First-principles data

crystal	symmetry	theory	result	experiment
orthorhombic LiFePO4 (lithium iron phosphate)	No. 62	BEEF-vdW	lattice constant a 10.491 Å; b 6.056 Å; unit cell dimension c 4.741 Å	a = 10.324, b = 6.006, c = 4.69 Å (293 K, diffraction, on the paper's own axes)
Os2Si3	Pbcn	r2SCAN+rVV10	lattice constant a 11.164 Å; b 8.952 Å; unit cell dimension c 5.581 Å	a = 11.094, b = 8.927, c = 5.551 Å (diffraction, on the paper's own axes)
tetragonal intermetallic ScAu2	No. 139	optB86b-vdW	lattice constant a 3.533 Å; unit cell dimension c 8.749 Å	a = 3.508, c = 8.725 Å (MoSi2 type)
rhombohedral K3B6O10Br	No. 160	optB88-vdW	lattice constant a 10.157 Å; unit cell dimension c 8.803 Å	a = 10.115, c = 8.859 Å (293 K, diffraction)